compound & symmetry & system & method & remark & result & measured \\
\hline
TiTaB4 & P6/mmm & - & r²SCAN & - & average volume per atom 9 Å^3/atom & - \\
fluorite-type CoSi2 & Fm-3m & - & GGA-PBEsol & - & bulk modulus 196 GPa & CoSi2 (Fm-3m): bulk modulus 158 GPa (298 K, 660 Å film on Si(100), from fitted C11 and C12, Brillouin scattering) \\
strontium gallate (SrGa2O4) & P63 & - & HSE & - & calculated E_gap 4.8 eV & SrGa2O4 (phase not stated): optical gap 4.7 eV (optical absorption) \\
CsIrP & P4/nmm & - & the bands' velocities (r²SCAN, with PBEsol's spin-orbit correction) & - & ħω_p (r²SCAN) 2.94 eV & - \\
Ti4O5(001) surface & I4/m & - & r²SCAN & - & work function Φ 2.0 eV & - \\
GeNb2O6 & C2/c & - & HSE & - & calculated minimum direct band gap 2.80 eV & - \\
GaCrTeO6 & P42nm & - & r²SCAN+U & - & mean free path at which the normalized cumulative κ_ph reaches 0.5 at 300 K in r²SCAN+U BTE calculations 98.6 nm; 4-phonon to total scattering rate ratio τ_4ph⁻¹/τ_tot⁻¹ for heat-carrying modes (phonon BTE, r2SCAN+U, 300 K) 3.0 % & - \\
SnO(SO4) & Pnma & - & HSE & - & calculated minimum direct band gap 4.44 eV; calculated density 4.16 g/cm^3; decomposition energy ΔE_d (compound minus competing phases) 25 meV atom⁻¹ & - \\
scheelite-type PWO & - & - & r²SCAN+rVV10 & - & ΔE_f -2.1 eV/atom & formation enthalpy -1121 kJ/mol (298 K) \\
Ca3Ga2N4 & C2/c & - & r²SCAN & - & lattice thermal conductivity κ_a at 300 K from r2SCAN BTE calculations 4.47 W m⁻¹ K⁻¹; r2SCAN lattice thermal conductivity κ_L in the b direction at 300 K from the phonon Boltzmann equation 4.37 W m⁻¹ K⁻¹; phonon thermal conductivity along the c axis at 300 K from r2SCAN Boltzmann transport calculations 5.31 W m⁻¹ K⁻¹; MFP below which phonons contribute 50% of κ_lat at 300 K (r²SCAN, BTE) 42.4 nm; mean κ_lat at 300 K with no phonon–isotope scattering (r2SCAN phonon BTE) 4.75 W m⁻¹ K⁻¹; four-phonon scattering fraction for heat-carrying modes at 300 K from the Boltzmann transport equation with r2SCAN 9.8 % & - \\
Cs6KPt & C2/c & - & r²SCAN & - & G-modulus 1 GPa; tensile modulus 2 GPa & - \\
Mg2CdTe3 & Imm2 & - & HSE & - & calculated E_gap 2.7 eV & - \\
scandium digermanide (ScGe2) & Cmcm & (111) surface plane & r²SCAN & - & surface energy 0.9 J/m² & - \\
Y3SnSe2 & P-3m1 & - & r²SCAN & - & average volume per atom 26 Å^3/atom & - \\
SrCaSn(001) surface & Pnma & - & r²SCAN+rVV10 & - & surface energy 0.8 J/m² & - \\
LaPt4In & F-43m & - & r²SCAN & - & ΔE_f -0.9 eV/atom & - \\
SrPdIn6(001) surface & P4/mmm & - & r²SCAN+rVV10 & - & surface energy 0.8 J/m² & - \\
Mg4Te3Se & Pmn21 & gap: G0W0, wavelength: 589, thickness: 30 & r²SCAN & - & calculated Kane energy at the minimum direct band gap 7.51 eV & - \\
Sc2SiCl2 & R-3m & - & HSE & - & calculated E_gap 0.0 eV & - \\
Cu4GeO4 & P42/n & - & derived from AMSET without the carriers' screening of phonons (r²SCAN's bands fitted to HSE06's, with spin-orbit coupling), and from the phonons' Boltzmann equation (r²SCAN) & - & figure of merit zT at 600 K and optimal hole doping, with κ_l scaled from its 300 K value 0.297 & - \\
cubic zinc selenide & - & - & r²SCAN & - & average volume per atom 23 Å^3/atom & volume 22.76 Å³/atom (diffraction) \\
rock-salt magnesium sulfide & Fm-3m & start: r²SCAN & G0W0@r²SCAN & - & smallest direct quasiparticle gap from G0W0 on top of r2SCAN 5.69 eV; G₀W₀/r²SCAN gap difference E_g(direct) − E_g(fundamental) 0.92 eV & - \\
LaNi2Al3 & P6/mmm & spin-orbit: if heavy & isotropic Eliashberg theory in r²SCAN & - & superconducting critical temperature T_c (isotropic Migdal–Eliashberg, r2SCAN, with any spin–orbit coupling correction) 2.0 K & - \\
TaRhP & Pnma & - & r²SCAN & - & net spin moment 0.0 μB/atom & - \\
Mn5As4 & Cmc21 & - & r²SCAN & - & net spin moment 0.4 μB/atom & - \\
TaGa & P4/mmm & - & r²SCAN, from the Fermi surface & - & average plasma frequency 6.41 eV & - \\
Mg2IrAl & F-43m & - & r²SCAN & - & median-to-maximum ratio of the plasma frequencies along the three principal axes 1; solar absorptance of a flat surface 37 %; daylight transmittance at a film thickness of 10 nm 45 %; negative of the ratio of the real to the imaginary part of the permittivity at 633 nm 0.20; optical reflectivity at a wavelength of 633 nm 39 %; polarization-dependent reflectance difference (633 nm) 0 points & - \\
Sc5Hf5Ge6 & Amm2 & - & r²SCAN, for the best-conducting or the mean polarisation & above a zero of ε1 at 0.31 eV that is too damped to count & E_pl of the lowest plasmon mode (best-conducting or average polarization) 16.87 eV & - \\
Gd6IrO12(21-31) surface & R-3 & - & r²SCAN & - & surface energy 1.0 J/m² & - \\
Ca3GdTe4 & Pmmm & - & r²SCAN & the magnetic order is undecided & highest magnetic moment on any atom 7.21 μ_B; saturation magnetization 0.00 T; absolute value of the spin polarization at E_F 0.00 %; energy of the lowest non-ferromagnetic order relative to the ferromagnetic state -4 meV per magnetic atom & - \\
defect chalcopyrite HgGa2Te4 & I-4 & bands: hse06, direction: fastest, kelvin: 300, field: 20, length: 50, height: 0.17 & ensemble Monte Carlo (on r²SCAN's valleys corrected by HSE06, with an input set by hand) & with an input chosen by hand & electron v_d,max 0.69 10⁷ cm/s; field E at which electron v_d reaches 90% of v_max 13 kV/cm; electron velocity roll-off from the peak field E_p to 2E_p 15 %; electron drift velocity v_d at E = 20 kV/cm 0.688 10⁷ cm/s; electron ⟨E⟩ at 20 kV/cm 0.113 eV; electron ⟨v⟩ over the first 50 nm travelled at F = 20 kV/cm 0.80 10⁷ cm/s & - \\
MgZnSi2As4 & I-4 & - & HSE & - & net spin moment 0.0 μB/atom & - \\